{"formula": "O1 Sn1", "case": "two-dimensional structure", "xc": "r²SCAN", "ionization energy [eV]": 5.78}
{"formula": "monoclinic K2 La1 Lu1 Te4", "sg": "C2/m", "xc": "vdW-DF-cx", "remark": "doubtful: it includes the strain energy of another functional's geometry", "energy of formation [eV/atom]": -1.44}
{"formula": "orthorhombic K3 Rb1 Se1 Te4", "sg": "Imm2", "case": "-0.5% biaxial strain in the (001) plane", "xc": "GGA-PBE", "energy relative to the unstrained cell [meV/atom]": 0.326, "mean in-plane stress, positive in tension [GPa]": -0.131}
{"formula": "Mo6NiSe8", "sg": "R-3", "xc": "GGA-PBE", "remark": "doubtful: it includes the strain energy of another functional's geometry", "energy of formation [eV/atom]": -0.41}
{"formula": "orthorhombic Mn3 Ni4 Pd1", "sg": "Cmmm", "xc": "MACE-MPA-0 (machine-learned potential)", "volume [Å³/atom]": 12.6}
{"formula": "trigonal Pb1 Se2 Zn1", "sg": "P3m1", "case": "at 2 GPa", "xc": "GGA-PBE", "lattice constant a [Å]": 4.068, "lattice constant c [Å]": 8.148, "density [g/cm³]": 6.122, "mean distance to the nearest neighbour [Å]": 2.572, "shortest distance from Zn to its first shell of neighbours [Å]": 2.451, "longest distance from Zn to its first shell of neighbours [Å]": 2.555}
{"formula": "orthorhombic Ga1 In1 P1 Sb1", "sg": "P2221", "xc": "PW91", "remark": "doubtful: it includes the strain energy of another functional's geometry", "energy of formation [eV/atom]": -0.16}
{"formula": "Se2 W1", "case": "two-dimensional structure, +3% biaxial strain in its plane", "xc": "GGA-PBE", "electron affinity [eV]": 4.02}
{"formula": "Ni3 Te8 V1", "case": "two-dimensional structure, +1.5% biaxial strain in its plane", "xc": "GGA-PBEsol", "work function [eV]": 4.57}
{"formula": "orthorhombic C2 Mo3 N2 Nb1", "sg": "Pmm2", "xc": "PET-MAD-S 1.6 (machine-learned potential)", "volume [Å³/atom]": 10.5}
{"formula": "monoclinic Hf1 O4 Zr1", "sg": "Pc", "xc": "GGA-PBEsol", "shortest distance from Hf to its first shell of neighbours [Å]": 2.026, "longest distance from Hf to its first shell of neighbours [Å]": 2.217}
{"formula": "monoclinic Al2 N4 Zn1 Zr1", "sg": "Pm", "case": "at 3 GPa", "xc": "GGA-PBEsol", "lattice constant a [Å]": 5.274, "lattice constant b [Å]": 3.262, "lattice constant c [Å]": 5.462, "density [g/cm³]": 4.712, "mean distance to the nearest neighbour [Å]": 1.914, "shortest distance from Zn to its first shell of neighbours [Å]": 1.996}
{"formula": "CsCl-type RuNb", "xc": "LDA", "remark": "doubtful: the cell is unstable against strain in DFT", "elastic constant C11 [GPa]": 167.1, "elastic constant C12 [GPa]": 318.0, "elastic constant C44 [GPa]": 75.90}
{"formula": "6H-SiC", "case": "+1% uniaxial strain along [11-20]", "observed": "unstrained SiC (6-layer polytype, P63mc): volume 10.36 Å³/atom (diffraction)", "xc": "WC", "volume [Å³/atom]": 10.6}
{"formula": "trigonal S1 Se1 Zn2", "sg": "P3m1", "case": "+3% biaxial strain in the (0001) plane", "xc": "GGA-PBEsol", "strain normal to the (0001) plane [%]": -1.859}
{"formula": "cubic Pb1 Th1", "sg": "Pm-3m", "xc": "r²SCAN", "density of states within about 0.2 eV of the Fermi level [states/eV per atom]": 1.672, "energy relative to the I41/amd structure [meV/atom]": 83.67}